Computed values

crystal & space group & system & method & remark & result & measured \\
\hline
Mg2HfZr3N6 & C2/m & - & DFT (r2SCAN) & - & mean atomic volume 11.5 A^3/atom & - \\
Ni3P & P-3c1 & - & DFT (r2SCAN) & - & bulk modulus 224 GPa & Ni3P (I-4): bulk modulus = 195 GPa (295 K, synchrotron XRD in a diamond anvil cell with neon) \\
GaAlSiO$_{4}$ & Pna2$_{1}$, orthorhombic & - & DFT (r2SCAN) & - & computed band-gap energy 3.29 eV & - \\
CsSbTe$_{4}$ & P$\bar{1}$, triclinic & - & r2SCAN+rVV10 & - & decomposition energy (negative if stable) 60 meV per atom & - \\
FeCoNiSi2P4 & P-1 & - & DFT (r2SCAN) & the magnetic order is undecided & net magnetic moment μ 0.00 μB per atom & - \\
palladium platinum selenide PdPtSe$_{2}$ & Pmmm, orthorhombic & - & r2SCAN+rVV10 & - & mean atomic volume 21.4 A^3/atom & - \\
ordered Hg$_{0.25}$Cd$_{0.75}$S & P$\bar{4}$3m, cubic & - & r2SCAN+rVV10 & - & rigidity modulus 15 GPa; elastic modulus 42 GPa & - \\
zirconium germanide Zr$_{5}$Ge$_{3}$ & P6$_{3}$/mcm, hexagonal & - & isotropic Eliashberg theory in r2SCAN & - & superconducting critical temperature T$_{c}$ from the isotropic Eliashberg equations 0.0 K & - \\
rubidium rhenium oxide Rb$_{3}$ReO$_{5}$ & P$\bar{1}$, triclinic & (10$\bar{1}$) facet & DFT (r2SCAN) & - & surface energy γ 0.19 J/m2 & - \\
silver phosphide AgP$_{3}$ & I$\bar{4}$2d, tetragonal & - & DFT (r2SCAN) & - & rigidity modulus 35 GPa; elastic modulus 91 GPa & - \\
zinc beryllium sulfide ZnBe$_{2}$S$_{3}$ & I$\bar{4}$m2, tetragonal & temperature: 300 & DFT (r2SCAN) & - & lattice thermal conductivity along [001] at 300 K obtained by solving the BTE with r2SCAN force constants 18.04 W/m·K & - \\
intermetallic Zr$_{4}$MoTc$_{7}$ & P$\bar{3}$m1, trigonal & - & DFT (PBEsol) & - & mean atomic volume 16.8 A^3/atom & - \\
cobalt gold oxide CoAuO$_{2}$ & P6$_{3}$/mmc, hexagonal & wavelength: 530, thickness: 600, diameter: 10, bias: 0.5, gap: HSE06, bands: semilocal & HSE06, with r2SCAN's spin-orbit correction & - & computed absorber energy bandgap (E$_{g}$) in the photodiode 1.31 eV & - \\
CdCs3GaO4 & P212121 & - & DFT (r2SCAN) & - & mean atomic volume 22.4 A^3/atom & - \\
ordered Mg$_{0.75}$Zn$_{0.25}$S (331) surface & P$\bar{4}$3m, cubic & - & DFT (r2SCAN) & - & surface energy γ 0.82 J/m2 & - \\
thallium silver manganese telluride TlAgMn$_{3}$Te$_{4}$ & Ima2, orthorhombic & - & hybrid DFT (HSE06) & - & computed lowest direct bandgap 2.08 eV; computed SOC-corrected band gap 1.77 eV & - \\
NaGa$_{3}$N$_{3}$H & Cmc2$_{1}$, orthorhombic & - & Boltzmann equation in r2SCAN & - & fractional contribution of intermode tunnelling to κ$_{ph}$ at T = 300 K from the phonon Boltzmann equation in r2SCAN 1.83 %; ratio of the largest to the smallest principal lattice thermal conductivity at 300 K calculated with r2SCAN 10.5; κ$_{lat}$ along the lowest-conductivity axis (T = 300 K, r²SCAN) 1.95 W/m·K; mode-averaged phonon linewidth normalized by frequency at 300 K with the r2SCAN meta-GGA 1.2 %; orientation-averaged phonon thermal conductivity at 300 K from r²SCAN Boltzmann transport calculations 13.57 W/m·K & - \\
D022 TaNi3 & I4/mmm & - & DFT (r2SCAN) & - & mean atomic volume 12.0 A^3/atom & volume = 12.26 Å³/atom (diffraction) \\
InMoS3 & P312 & - & rev-vdW-DF2 & - & net magnetic moment μ 0.00 μB per atom & - \\
Hf2VB6 & P6/mmm & - & r2SCAN+rVV10 & - & net magnetic moment μ 0.00 μB per atom & - \\
cesium gadolinium silver sulfide CsGd$_{2}$AgS$_{4}$ & Cmcm, orthorhombic & - & r2SCAN+rVV10 & - & density 5.52 g/cm^3; decomposition energy (negative if stable) 24 meV per atom; cohesive energy per atom 4.94 eV per atom & - \\
In2TeO6 & P42/mnm & - & DFT (r2SCAN) & - & density 6.77 g/cm^3; decomposition energy (negative if stable) 24 meV per atom; cohesive energy per atom 4.24 eV per atom & - \\
manganese gallium chromium oxide Mn$_{2}$Ga$_{3}$CrO$_{8}$ & R$\bar{3}$m, rhombohedral & - & r2SCAN+U & the magnetic order is undecided & max. atomic moment 4.05 μB; saturation magnetisation μ_0M_s 0.23 T; E(lowest non-FM order) − E(FM) -20 meV per magnetic atom & - \\
TlNdO3 & R-3 & (0001) surface & r2SCAN+rVV10 & 4f levels left out & valence band maximum below the vacuum level 6.32 eV & - \\
calcium copper aluminum arsenide CaCuAl$_{4}$As$_{2}$ & R$\bar{3}$m, rhombohedral & - & DFT (r2SCAN) & - & density 3.89 g/cm^3; decomposition energy (negative if stable) 127 meV per atom; cohesive energy per atom 3.75 eV per atom; DOS at E$_{F}$ 0.29 per eV per atom & - \\
Ag2BiZn2AlTe2O12 & I41/acd & - & hybrid DFT (HSE06) & - & computed lowest direct bandgap 2.75 eV & - \\
zinc bismuth antimonide Zn$_{2}$BiSb$_{3}$ & P4$_{1}$, tetragonal & temperature: 600, bands: hse06, carriers: electrons, doping: 19 & AMSET without the carriers' screening of phonons (r2SCAN's bands fitted to HSE06's, with spin-orbit coupling) & - & intrinsic electron–polar-phonon scattering rate at 600 K 14.9 per ps; Seebeck coefficient calculated with AMSET at 600 K and an electron concentration of 10¹⁹ cm⁻³ -456 μV/K & - \\
Na$_{2}$Si$_{2}$S$_{5}$ & Pbcn, orthorhombic & - & hybrid DFT (HSE06) & - & heat of formation -0.98 eV per atom & - \\
calcium lead tin telluride CaPbSnTe$_{3}$ & Imm2, orthorhombic & temperature: 600, bands: hse06, carriers: holes, doping: 19 & perturbation theory (r2SCAN) & - & electronic relative permittivity ε$_{el}$ provided to AMSET 16.8 & - \\
Ge$_{5}$Se$_{6}$ & C2/m, monoclinic & - & DFT (r2SCAN) & - & computed band-gap energy 0.00 eV & - \\
ordered CsIn$_{0.5}$Ga$_{0.5}$Te$_{2}$ & C2/c, monoclinic & temperature: 300 & Boltzmann equation in r2SCAN+rVV10 & - & orientation-averaged phonon thermal conductivity at 300 K from r²SCAN Boltzmann transport calculations 0.26 W/m·K; lattice thermal conductivity along the least conductive direction at 300 K (BTE, r2SCAN) 0.18 W/m·K; κ$_{ph}$ anisotropy ratio (max/min, 300 K, r2SCAN-BTE) 1.70; mode-averaged phonon linewidth normalized by frequency at 300 K in r2SCAN with van der Waals corrections 6.0 %; relative coherence contribution to the lattice thermal conductivity at 300 K (dispersion-corrected r2SCAN) 47 % & - \\
In3AlO6 & R-3 & - & DFT (r2SCAN) & - & heat of formation -2.20 eV per atom & - \\